Calculated properties

1. tantalum(V) oxide (Ta$_{2}$O$_{5}$) (space group Pmm2), +2.25% shear strain between [001] and [100]: DFT-PBE computed minimum vertical band gap 2.672 eV; vs experimental value: unstrained Ta2O5 (Amm2): band gap = 4.0 eV (powder, diffuse reflectance)